Calculated properties

In the lab, Ga2O3 (C2/m) shows a formation enthalpy of -1083.3 kJ/mol (298 K).
Q: What does DFT (PBEsol) give for the gallium oxide Ga₂O₃ in No. 160?
A: The formation energy is -1.86 eV/atom.

Task: estimate the DFT-LDA result for Sn₂Cd₂SeTe₃ in No. 6 (remark: doubtful: it includes the strain energy of another functional's geometry).
Answer: formation energy -0.24 eV/atom

Q: What does r2SCAN meta-GGA give for the manganese rhenium gallium silicide MnReGa₂Si₂ in No. 74?
A: The highest zone-centre vibration of the computed cell is 451.1 cm⁻¹ and the energy of mixing from ReGaSi and MnGaSi in the P4/nmm structure is 24.01 meV/atom.

Task: estimate the r2SCAN meta-GGA result for GeTiO₃ in No. 148 (remark: doubtful: two programs disagree under PBEsol).
Answer: lattice constant c 20.29 Å

Q: What does r2SCAN meta-GGA give for the strontium platinum tungsten oxide SrPtWO₆ in No. 149?
A: The lattice constant a is 5.254 Å, the lattice constant c is 5.322 Å, the density is 7.344 g/cm³ and the mean distance to the nearest neighbour is 2.003 Å.

Measurements on unstrained BeO (P63mc) find a band gap of 10.4 eV.
Task: estimate the DFT (PBEsol) result for wurtzite BeO in No. 186 ((10-10) in-plane biaxial strain of -2%).
Answer: calculated band gap 7.71 eV

Task: estimate the r2SCAN meta-GGA result for cotunnite-type CaF₂.
Answer: energy relative to the fluorite structure 34.69 meV/atom

Experiment gives SiS2 (Ibam) a volume of 24.65 Å³/atom (diffraction).
Task: estimate the r2SCAN+D3(BJ) result for orthorhombic SiS₂ in No. 72.
Answer: volume 24.1 Å³/atom

Task: estimate the HSE06 hybrid DFT result for the calcium copper ruthenium germanide CaCuRuGe₂ in No. 119 (remark: doubtful: it includes the strain energy of another functional's geometry).
Answer: formation energy -0.41 eV/atom

Task: estimate the HSE06 hybrid DFT result for KMgN₃O₆ in No. 146.
Answer: calculated band gap 4.59 eV

Task: estimate the PET-OMAD-S+D3(BJ) (machine-learned potential) result for wurtzite GaAs ((11-20) in-plane biaxial strain of -1.5%).
Answer: lowest optical phonon at the zone centre (negative if imaginary) 43.43 cm⁻¹

Task: estimate the DFT (PBEsol) result for the indium lead chloride In₂PbCl₆ in No. 146.
Answer: elastic Debye temperature 106.5 K

Task: estimate the DFT-LDA result for VTa₃CN₃ in No. 156 (using the VW₃CN₃ cell parameters).
Answer: density of states within about 0.2 eV of the Fermi level 0.381 states/eV per atom

Q: What does r2SCAN meta-GGA give for HfTiSi in P4/nmm (+1.6% uniaxial strain along [110])?
A: The volume is 17.3 Å³/atom.

Task: estimate the r2SCAN meta-GGA result for B7N4P3 in I-4m2 (at 3 GPa).
Answer: change in volume -1.137 %

Q: What does AM05 give for the lead rhodium chloride PbRhCl₆ in No. 166 (using the BaRhCl₆ cell parameters)?
A: The net magnetic moment is 0.10 μB/atom.

Q: What does PET-OMAD-S (machine-learned potential) give for the indium gallium aluminum arsenide In₂GaAlAs₄ in No. 8?
A: The lowest optical phonon at the zone centre (negative if imaginary) is 42.53 cm⁻¹.

Q: What does DFT (PBEsol) give for FePd₇ intermetallic in No. 225?
A: The density of states within about 0.2 eV of the Fermi level is 1.313 states/eV per atom, the spin polarisation near the Fermi level is -31.59 % and the largest spin moment on one atom is 3.380 μB.

Task: estimate the rev-vdW-DF2 result for the barium osmium bismuth oxide Ba₂OsBiO₆ in No. 148 (ε_[1-100] = -1.5%, uniaxial) (remark: not the ground state).
Answer: net magnetic moment 0.30 μB/atom

Task: estimate the r2SCAN meta-GGA result for Mg₂ZnCdPt₂O₈ in No. 44.
Answer: volume 11.6 Å³/atom

Task: estimate the DFT-LDA result for HfAuAl intermetallic in No. 187 (remark: doubtful: it includes the strain energy of another functional's geometry).
Answer: energy relative to the F-43m structure -34.21 meV/atom

When CuAlSe2 (I-42d) is measured, the volume is 21.54 Å³/atom (diffraction).
Task: estimate the r2SCAN+rVV10 result for the copper aluminum selenide CuAlSe₂ in No. 84.
Answer: volume 25.0 Å³/atom

Task: estimate the MVS result for the zinc bismuth sulfide Zn₂BiS in No. 166.
Answer: density of states within about 0.2 eV of the Fermi level 0.221 states/eV per atom and mean Fermi velocity 9.847 10⁵ m/s

Q: What does EAM (force field) give for TaPt intermetallic in No. 129 (remark: doubtful: it relaxed to a cell whose proportions differ from the given one's by over 8%)?
A: The shear modulus (Hill average) is 44.74 GPa, the Young's modulus (Hill average) is 124.5 GPa, the elastic constant C11 is 215.2 GPa, the elastic constant C12 is 175.2 GPa, the elastic constant C13 is 180.3 GPa and the elastic constant C33 is 219.7 GPa.